Compound & Symmetry & System & Method & Remark & VBM depth below vacuum [eV] & measured \\
\hline
MgGeN2 (magnesium germanium nitride) & P3m1, no. 156 & (11-20) surface plane, thickness t = 4.9 Å & HSE & - & 5.99 & - \\
BSb (boron antimonide) & F-43m, no. 216 & (110) surface plane, thickness t = 3.7 Å & r2SCAN+D3(BJ) & - & 4.97 & - \\
B1 yttrium mononitride & - & (001) surface plane, thickness t = 4.9 Å & RPBE & - & 2.67 & - \\
α-LiAlO2 & R-3m & (11-20) surface, 8.4 Å film & PBE+D3(BJ) & - & 5.85 & - \\
MgSnO2 & P2_1/m, no. 11 & (010) surface plane, thickness t = 5.3 Å & r²SCAN & - & 4.66 & - \\
Bi5Sb3S6Se6 & - & sheet & rVV10 & doubtful & 5.59 & - \\
KSn2AsBr2 & P-6m2, no. 187 & (11-20) surface plane, thickness t = 8.3 Å & GGA-PBEsol & - & 4.04 & - \\
Sn2S3Se & - & neutral selenium monovacancy (V_Se) in a sheet, 36-atom supercell & GGA-PBEsol & - & 5.81 & - \\
Pb5S4Se & C2/m, no. 12 & (100) surface plane, thickness t = 6.2 Å & HSE06@PBE & - & 5.15 & - \\
CdO & Fm-3m & (001) surface, 9.4 Å film & r2SCAN+D3(BJ) & - & 5.01 & - \\
γ-In2S3 & P-3m1 & sheet, 2 layers & PBE+D3(BJ) & - & 6.75 & - \\
CuPt-ordered In2AsSb & R3m, no. 160 & (11-20) surface plane, thickness t = 6.8 Å & GGA-PBE & - & 4.74 & - \\
BiSbSeTe2 & Cm, no. 8 & (010) surface plane, thickness t = 8.5 Å & WC & - & 4.85 & - \\
AlGaP2 & P3m1, no. 156 & (11-20) surface plane, thickness t = 5.8 Å & GGA-PBE & - & 5.72 & - \\
Pb5SSe2Te2 & R3m, no. 160 & (11-20) surface plane, thickness t = 6.6 Å & vdW-DF-C09 & - & 4.60 & - \\
ScAlN2 & C2/m & (010) surface, 7.6 Å film & GGA-PBEsol & - & 3.86 & - \\
orthorhombic barium chloride & Pnma, no. 62 & (001) surface plane, thickness t = 18.7 Å & GGA-PBEsol & - & 6.56 & - \\
Al2GeSiO7 & Cm & (010) surface, 11.8 Å film & r²SCAN & - & 7.47 & - \\
orthorhombic sodium tantalum oxide & Pnma, no. 62 & (001) surface plane, thickness t = 8.2 Å & HSE & - & 7.30 & - \\
SrAgSF & P4/nmm & (100) surface, 8.1 Å film & r²SCAN & - & 3.95 & - \\
K2Te & Fm-3m & (111) surface, 4.8 Å film & HSE06@PBE & - & 3.91 & - \\
SiGeN2O & P2_1, no. 4 & (100) surface plane, thickness t = 9.5 Å & r²SCAN & - & 6.97 & - \\
CdZnS2 & R3m, no. 160 & (11-20) surface plane, thickness t = 7.9 Å & GGA-PBEsol & - & 6.12 & - \\
wurtzite aluminum antimonide & P6_3mc, no. 186 & (11-20) surface plane, thickness t = 8.8 Å & TPSS & - & 5.10 & AlSb (phase not stated): ionisation energy = 5.22 eV (photothreshold) \\
SrF2 (strontium fluoride) & - & (110) thin film, t ≈ 8 Å, outermost Sr atoms replaced with Ca & HSE06@PBE & - & 8.67 & - \\
HfZrO4 & Pmmn & (100) surface, 7.1 Å film & GGA-PBEsol & - & 5.85 & - \\
CdTiCl6 & - & ultrathin sheet & r²SCAN & - & 8.16 & - \\
GaAlNAs & P3m1, no. 156 & (11-20) surface plane, thickness t = 3.6 Å & DFT-LDA & - & 5.69 & - \\
Ge2SSe & P2_1/m, no. 11 & ultrathin sheet, thickness 1 layer & rev-vdW-DF2 & - & 4.80 & Ge2SSe (alloy, Pnma): ionisation energy = 5.6 eV (XPS) \\
SnSSe & C2/m, no. 12 & ultrathin sheet, thickness 1 layer & DFT-LDA & - & 6.29 & - \\
AgP2 (silver diphosphide) & P2_1/c, no. 14 & (100) surface plane, thickness t = 11.3 Å & PBE+D3 & - & 3.76 & - \\
wurtzite GaSb & P63mc & (10-10) surface, 3.7 Å film & GGA-PBEsol & - & 4.95 & GaSb (F-43m): ionisation energy = 4.8 eV (photoemission threshold) \\